formula & space group & case & functional & remark & result & expt. \\
\hline
InBi & Immm & - & revPBE & - & density of states within about 0.2 eV of the Fermi energy 0.437 states/eV per atom; average electron speed at the Fermi level 11.60 10⁵ m/s & - \\
InLiO & P4/mmm & +4.5% biaxial strain in the (110) plane, other dimensions held & GGA-PBEsol & - & density of states within about 0.2 eV of the Fermi energy 0.178 states/eV per atom; total energy per atom referenced to zero strain 29.84 meV/atom; half-trace of the in-plane stress tensor (compression negative) 7.568 GPa & - \\
trigonal ordered HfS0.5Se0.5Te & P3m1, trigonal & P3m1-ordered, unlike-pair fraction 10% & r2SCAN+rVV10 & doubtful: it includes the strain energy of another functional's geometry & ΔE relative to the P3m1 ordered structure (20% unlike pairs) 2.964 meV/atom & - \\
orthorhombic NbRuCoAg & Pmmm, orthorhombic & - & MACE-MPA-0 (machine-learned potential) & doubtful: it relaxed to a cell whose proportions differ from the given one's by over 8% & formation energy per atom 0.16 eV per atom & - \\
tetragonal RbCu4Te3 & P4/mmm, tetragonal & biaxially strained by +1.5% in the (001) plane & r²SCAN & - & volume per atom 24.2 Å3/atom & - \\
trigonal Sc2Ge2Te5 & P-3m1, trigonal & - & r2SCAN+rVV10 & - & hole conductivity effective mass (directional harmonic mean) 0.617 m_0 & - \\
hexagonal ordered W0.5Mo0.5S2 & P-6m2, hexagonal & biaxially strained by -3% in the (0001) plane & optB88-vdW & - & electron effective mass 0.46 m_0 & - \\
rhombohedral LiMg5O3F5 & R3m, rhombohedral & - & SevenNet-0 (machine-learned potential) & without LO-TO splitting & highest optical phonon frequency at Γ 630 1/cm & - \\
orthorhombic CoNi3 & Cmmm, orthorhombic & - & GGA-PBEsol & - & volume per atom 10.4 Å3/atom & - \\
layered LiNiO2 & R-3m & +1.6% biaxial strain in the (0001) plane & GGA-PBEsol & - & lattice constant a 2.903 Å; unit-cell edge length c 13.83 Å; mass per unit volume 4.816 g/cm³; average nearest-neighbor distance 1.997 Å; min. Ni–1NN distance 1.957 Å; maximum first-shell bond length around nickel 1.957 Å & unstrained LiNiO2 (R-3m): density 4.78 g/cm³; unstrained LiNiO2 (α-NaFeO2 type, R-3m): a = 2.878, c = 14.19 Å \\
monoclinic AgCu2FeF7 & C2/c, monoclinic & - & PBE+U & - & computed band gap on the k-point mesh, which may exceed the true gap (0 if below 0.1 eV) 0.48 eV & - \\
monoclinic InGa5P6 & Cm, monoclinic & shear strain of +2.4% between the [100] and [001] directions & GGA-PBE & - & computed lowest direct band-gap energy E_dir 1.049 eV & - \\
hexagonal BN & - & uniaxially strained by +1.6% along [11-20] & DFT-LDA & without LO-TO splitting & highest optical phonon frequency at Γ 1400 1/cm & unstrained BN (hexagonal, AA' stacking, P63/mmc): highest zone-centre phonon 1367 cm⁻¹ (infrared spectroscopy) \\
rhombohedral ZrSn3S8 & R-3m, rhombohedral & - & PW91 & - & hole conductivity effective mass (directional harmonic mean) 0.984 m_0 & - \\
monoclinic MnPS3 & C2/m, monoclinic & - & PBE+D2 & - & maximum spin magnetic moment on a single atom 2.004 Bohr magnetons & ordered moment 4.43 μB (for Mn, by neutron diffraction) \\
monoclinic Ti2CN & C2/m, monoclinic & - & PET-OMat-S (machine-learned potential) & - & volume per atom 9.9 Å3/atom & - \\